ZnAl2SnN4 (Pm) by r2SCAN → computed smallest direct gap 1.219 eV
WO3 (P4/nmm), +0.8% biaxial strain in the (001) plane by HSE06@PBE → computed smallest direct gap 2.212 eV [measured: unstrained WO3 (P21/c): smallest direct gap 3.5 eV (direct optical gap, photoelectrochemical)]
Cs3BrI2 (C2/m), biaxial ε_∥ = +1%, (010) plane by HSE06@PBE → computed smallest direct gap 4.920 eV
Cu2ScAlO4 (P2/m) by HSE06 → computed smallest direct gap 3.494 eV
Hf3Zr3N4O6 (Cm), uniaxially strained by +1% along [010] by RPBE → computed smallest direct gap 3.058 eV
rutile HfO2 by HSEsol → computed smallest direct gap 5.590 eV [measured: HfO2 (monoclinic, P21/c): smallest direct gap 5.61 eV (powder, 300 K, diffuse reflectance)]
HfSn2SiO8 (Cmm2), -2.25% axial strain along [010] at fixed cross-section by PBEsol → computed smallest direct gap 2.058 eV
Li2SiO3 (Cmc21), biaxial ε_∥ = -3.6%, (001) plane by GW (G₀W₀@PBE) → computed smallest direct gap 8.800 eV
MgZrO3 (P4mm) by PBE+D3(BJ) (remark: doubtful) → computed smallest direct gap 2.830 eV
PbGeSi2O8 (P3m1) by HSE06@PBE → computed smallest direct gap 3.220 eV
Ba3HfZr2O9 (Cmmm) by HSE06@PBE → computed smallest direct gap 5.315 eV
CsInTi2O6 (P4/mmm) by r2SCAN → computed smallest direct gap 1.730 eV
Li3Bi (P63/mmc), uniaxially strained by +1.6% along [11-20] by HSE06@PBE → computed smallest direct gap 1.483 eV
CdS (P63mc) by HSE06@PBE → computed smallest direct gap 2.051 eV [measured: CdS (sphalerite, F-43m): band gap 2.42 eV (298 K)]
Pb3Se2Te (Immm), -2.4% axial strain along [010] at fixed cross-section by PBE → computed smallest direct gap 0.305 eV
Mg4AlNbO8 (I-4), [001]–[100] shear strain: +2.25% by HSE06@PBE → computed smallest direct gap 5.157 eV